When Cu3SbSe4 (I-42m) is measured, the volume is 22.59 Å³/atom (diffraction). r2SCAN meta-GGA predicts that Cu3SbSe4 [No. 25] has a volume of 23 Å³/atom.

Measurements on unstrained CuGaSnSe4 (tetragonal) find a band gap of 1.42 eV. DFT (PBEsol) predicts that CuGaSnSe4 [No. 82] (under biaxial strain of -1% in the (001) plane) has a computed band gap of 0.3 eV.

Experiment gives CClN (Pmmn) a volume of 21.63 Å³/atom (diffraction). r2SCAN+D3(BJ) predicts that CClN [No. 107] has a volume of 23 Å³/atom.

r2SCAN meta-GGA predicts that Sr3Ag2Zn2P4 [No. 164] (under biaxial strain of -2.4% in the (10-10) plane) has a density of states within about 0.4 eV of the Fermi level of 0.056 states/eV per atom, an energy relative to the unstrained cell of 11.07 meV/atom and a mean in-plane stress, positive in tension of -3.353 GPa.